Simulation summary

We ran PBE on InGa3Sb4 in P3m1, no. 156 ((0001) in-plane biaxial strain of -1.5%) and found that its volume is 31 Å³ per atom.
We ran PBEsol on La2Mn3Ir3Ge4 in P2/m, no. 10 ((001) in-plane biaxial strain of +0.75%) and found that its volume is 17 Å³ per atom.
When Hf3TiO8 in Amm2 is calculated with PBE, the volume is 11 Å³ per atom.
We ran PBE on HfSn2GeO8 in Cm, no. 8 and found that its volume is 13 Å³ per atom.
When M'-type yttrium tantalate ((001) in-plane biaxial strain of -0.75%) is calculated with PBE, the volume is 12 Å³ per atom. In experiments on unstrained YTaO4 (P2/c), the volume is 12.25 Å³/atom (diffraction).
We ran rigid-ion Morse (force field) on ZrTi3O8 in P2, no. 3 (uniaxial [001] strain of +0.8%) and found that its volume is 11 Å³ per atom.
When Pb2SeTe in Pm, no. 6 ((010) in-plane biaxial strain of +3%) is calculated with GFN1-xTB (tight binding), the volume is 29 Å³ per atom.
When Sc3Co2Ge3 in Cmcm (-2% biaxial strain in the (001) plane) is calculated with r2SCAN, the volume is 16 Å³ per atom. As measured, unstrained Sc3Co2Ge3 (Cmcm) has a volume of 16.76 Å³/atom (diffraction).
When HfSi2GeO8 in P-1 is calculated with MACE-MPA-0 (machine-learned potential), the volume is 9 Å³ per atom.
We ran PET-OMAD-S+D3(BJ) (machine-learned potential) on WMo3S8 in P-6m2, no. 187 (uniaxial [11-20] strain of -1.5%) and found that its volume is 16 Å³ per atom.
We ran PET-OMat-S (machine-learned potential) on HfSnSe4 in P-4m2, no. 115 and found that its volume is 26 Å³ per atom.
When Ta2O5 (tantala) in Cm, no. 8 is calculated with MACE-MPA-0+D3(BJ) (machine-learned potential), the volume is 13 Å³ per atom. Experimentally, Ta2O5 (Pmmm) has a volume of 12.73 Å³/atom (diffraction).